Simulation summary

MnAg<sub>2</sub>F<sub>6</sub> (C2/m); optPBE-vdW; largest spin moment on one atom: 2.749 μB
In<sub>2</sub>Co (I4/mcm), (101) slab, 6.3 Å slab; HSE06 (remark: doubtful: the cells may differ in a second way, such as a distortion that only some of them made, so their differences needn't come from the stated change); largest spin moment on one atom: 1.879 μB
gadolinia (Gd<sub>2</sub>O<sub>3</sub>) (C2/m); ωB97X; largest spin moment on one atom: 6.831 μB
Fe<sub>2</sub>K<sub>6</sub>O<sub>5</sub> (Cm); HLE16; largest spin moment on one atom: 3.454 μB
MnTiO<sub>4</sub> (I-4m2); PBEsol+U; largest spin moment on one atom: 3.059 μB
H3OBr (R3m), N substituting for O, 1 in 9; rVV10 (remark: doubtful: differences from other cells or methods may come from unequal k-meshes, smearings or other settings); largest spin moment on one atom: 0.204 μB
NpAl4 (Imma), (100) surface, 4.4 Å film; PBEsol (remark: not the ground state; doubtful: the result may have an error that comes from the set-up or the analysis); largest spin moment on one atom: 3.694 μB
Cr23C6-type Al<sub>3</sub>Co<sub>20</sub>B<sub>6</sub>; HSE12s; largest spin moment on one atom: 1.880 μB; vs lab value: ordered moment 0.6 μB (for Co, thermomagnetic measurement)
trirutile-type nickel tantalate; r2SCAN; largest spin moment on one atom: 1.690 μB; vs lab value: ordered moment 1.6 μB (for Ni, 1.5 K, neutron powder diffraction)
AlBi2FeO6 (#148); r²SCAN+rVV10 (remark: not the ground state); largest spin moment on one atom: 4.060 μB
SrVAlS4 (P4/nbm); vdW-DF; largest spin moment on one atom: 1.873 μB
triclinic CaGe<sub>2</sub>O<sub>5</sub>, rhenium on the germanium site (ReGe) (site 1 of 3), 1/8 substitution; HSE06 (remark: doubtful: two programs disagree under PBEsol); largest spin moment on one atom: 1.720 μB